Simulation summary

RuNiSr₂O₆ [I4/m]
functional: r²SCAN+U
Vzz at the Sr nucleus: -2.57 ×10²¹ V/m²
EFG asymmetry parameter η at the Sr site: 0.00
absolute value of the nuclear quadrupole coupling constant of strontium: 19.0 MHz
max. NQR freq. (Sr): 3.16 MHz
Vzz at the Ni nucleus: 0.95 ×10²¹ V/m²
EFG asymmetry parameter η at the Ni site: 0.00

TlNaP₂O₇ [P-1]
functional: r²SCAN
mh* (11° from b): 4.1 m0
effective mass of holes in a direction inclined at 9° to [1−11]: 7.2 m0
effective mass of holes in a direction inclined at 13° to [10−1]: 17 m0

Mg2CoZn3 [R-3m]
functional: r²SCAN
formation energy per atom: -0.13 eV per atom

Ga₂SrSb₂ [R-3m]
functional: r²SCAN+rVV10
closest Ga–Ga contact distance: 2.43 Å
Ga–Sb nearest-neighbor distance: 2.71 Å
Sr–Sb nearest-neighbor distance: 3.34 Å

AlIn₂RhSc₃Ge₂ [Amm2]
functional: r²SCAN
Rh–Al nearest-neighbor distance: 2.52 Å
Al–Ge nearest-neighbor distance: 2.60 Å
In–Ge nearest-neighbor distance: 2.69 Å
Sc–Rh nearest-neighbor distance: 2.74 Å
Sc–Ge nearest-neighbor distance: 2.89 Å

BiTeBr [P6₃mc]
functional: r²SCAN+rVV10
ab-plane effective electron mass: 0.18 m0
effective mass of electrons along the crystallographic c axis: 0.84 m0
experiment: BiTeBr (P3m1): electron mass 0.16 m_e (in the basal plane, Shubnikov-de Haas oscillations)

HgLaCsCl₆ [P-31c]
functional: r²SCAN+rVV10
occupied Hg 5d band center relative to the valence band maximum: -4.83 eV
n(Cl 3p) per atom summed over filled states: 5.6
occupied Cl 3p band center relative to the valence band maximum: -1.21 eV

MnCo5 [Cmmm]
functional: r²SCAN
C11: 211 GPa
C12: 180 GPa
C13: 140 GPa
C22: 214 GPa
C23: 175 GPa
C33: 213 GPa